DFT results

Calculations on ordered Ta0.75Nb0.25C (#47) with revTPSS (remark: doubtful: it includes the strain energy of another functional's geometry) yield an E_f of -0.70 eV/atom. Calculations on CaGa2P2 (#194) (at 3 GPa) with PBE yield a calculated E_g (direct) of 0.927 eV. Calculations on Ag2AuSn (#156) with LDA yield a mean Fermi velocity ⟨v_F⟩ of 10.01 10⁵ m/s. With PBEsol, we obtain for Al3As2Sb (#44) ([010] axis strained uniaxially by +2%) an a-axis length of 4.132 Å, a lattice parameter b of 12.64 Å, a c lattice constant of 5.775 Å, a ρ_calc of 3.882 g cm⁻³, a mean distance to the closest neighbouring atom of 2.503 Å and a smallest first-neighbour distance of arsenic of 2.476 Å. With rSCAN, we obtain for a freestanding sheet of Ni2AsI a calculated band gap of 0.00 eV. Calculations on GeHf2N4 (#6) with PBEsol yield a calculated E_g (direct) of 1.347 eV. Calculations on AlGa2PAs2 (#44) with GFN1-xTB (tight binding) (remark: without LO-TO splitting) yield an ω_max(Γ) of 378 cm⁻¹. Calculations on GaAlO3 (#148) ((0001)-plane biaxial strain: +0.8%) with PBEsol+D3 yield a ΔE vs. the undeformed cell of 1.824 meV atom⁻¹ and an average in-plane stress (tensile positive) of 3.961 GPa. With PET-OMAD-S (machine-learned potential), we obtain for Ta5TiC3Si3 (Cm) (-1.5% biaxial strain in the (001) plane) a ΔE vs. the undeformed cell of 6.748 meV atom⁻¹ and an average in-plane stress (tensile positive) of -4.999 GPa. Calculations on Fe5Co3Pt2 (#123) with PBEsol yield a density of states within about 0.2 eV of the Fermi energy of 0.785 states/eV per atom, a spin polarisation in the vicinity of the Fermi level of -56.43 % and a largest on-site spin moment of 2.942 μB. With PBE, we obtain for Tb3Ni4Ge4 (#71) an a-axis length of 4.102 Å, a lattice parameter b of 6.717 Å and a c lattice constant of 13.56 Å. With PBE, we obtain for Al3AsSb2 (#156) a K_0 of 54 GPa. With PBEsol, we obtain for Ta3ZrC4 (#65) an E_f of -0.76 eV/atom. With PBE, we obtain for Heusler LuCu2In a mean atomic volume of 17.7 Å^3/atom. In experiments on it, the volume is 17.24 Å³/atom (diffraction). Calculations on rocksalt AlSb with revTPSS yield a density of states within about 0.2 eV of the Fermi energy of 0.554 states/eV per atom, a mean Fermi velocity ⟨v_F⟩ of 8.952 10⁵ m/s and an energy relative to zinc blende of 129.8 meV atom⁻¹. With PBEsol, we obtain for a freestanding sheet of TaSnSe4 (ε_biax = +1% in plane) a work function of 5.43 eV. Calculations on HfTaTi2Si4 (#47) with r2SCAN yield a density of states within about 0.2 eV of the Fermi energy of 0.518 states/eV per atom. Calculations on Hf3ZrTiN5 (Imm2) with SevenNet-l3i5 (machine-learned potential) yield a mean atomic volume of 11.5 Å^3/atom. With PBE, we obtain for Cu2NiSn (#63) ((001)-plane biaxial strain: +1%) an a-axis length of 5.423 Å, a lattice parameter b of 9.715 Å, a c lattice constant of 4.291 Å, a ρ_calc of 8.947 g cm⁻³, a mean distance to the closest neighbouring atom of 2.599 Å and a smallest first-neighbour distance of nickel of 2.649 Å. With PET-OMat-S (machine-learned potential), we obtain for Sr2AgAuP2 (#187) a modulus of rigidity (Hill average) of 34.52 GPa, a VRH Young's modulus of 86.98 GPa, an elastic tensor component C11 of 132.5 GPa, an elastic tensor component C12 of 50.22 GPa, an elastic tensor component C13 of 30.85 GPa and an elastic tensor component C33 of 79.11 GPa. With r2SCAN, we obtain for CsCoNO4 (Pna21) a largest on-site spin moment of 2.610 μB. With MACE-MPA-0 (machine-learned potential), we obtain for Mg3Zn2S5 (C2/m) a mean atomic volume of 17.2 Å^3/atom. With GW (G0W0 from PBE), we obtain for wurtzite InP (at 1.5 GPa) a calculated band gap of 1.22 eV. In the lab, InP (P63mc) shows a band gap of 1.42 eV (nanostructure, 300 K, photoluminescence). With PBE, we obtain for Co3RhAl4 (#229) (fixed Ru3RhAl4 cell) a density of states within about 0.2 eV of the Fermi energy of 0.504 states/eV per atom, a modulus of rigidity (Hill average) of 68.19 GPa, a VRH Young's modulus of 168.9 GPa, an elastic tensor component C11 of 168.6 GPa, an elastic tensor component C12 of 77.47 GPa and an elastic tensor component C44 of 89.37 GPa. Calculations on GeTe2 (#137) with MACE-MPA-0 (machine-learned potential) (remark: doubtful: it includes the strain energy of another functional's geometry) yield an E_f of 0.00 eV/atom. Calculations on a freestanding sheet of GaSe with r2SCAN+D3(BJ)-ATM yield a lowest zone-center optical phonon frequency (negative if imaginary) of 57.84 cm⁻¹. Calculations on alpha-LiGaO2 (R-3m) with rev-vdW-DF2 yield a mean atomic volume of 9.1 Å^3/atom. In experiments on LiGaO2 (Pna21), the volume is 10.75 Å³/atom (diffraction). With vdW-DF-cx, we obtain for InTe (#160) (at 1.5 GPa) a mean atomic volume of 33.7 Å^3/atom. Measurements on InTe (Fm-3m) at ambient pressure find a volume of 29.22 Å³/atom (diffraction). Calculations on ordered Mg0.25Cd0.75Se (#38) (fixed MgCd3S4 cell) with PBE yield a hole effective mass (harmonic mean over directions) of 0.280 m0. Calculations on PdRu3SiGe3 (#6) with PBEsol yield an average first-shell bond length around the Ru site of 2.636 Å. With revPBE+D3(BJ), we obtain for SrMgSeTe (#160) a hole effective mass (harmonic mean over directions) of 0.432 m0, a modulus of rigidity (Hill average) of 28.91 GPa, a VRH Young's modulus of 72.37 GPa, an elastic tensor component C11 of 84.07 GPa and an elastic tensor component C12 of 29.99 GPa. Calculations on Li5ClBr4 (I4/mmm) with r2SCAN yield a calculated band gap of 5.93 eV.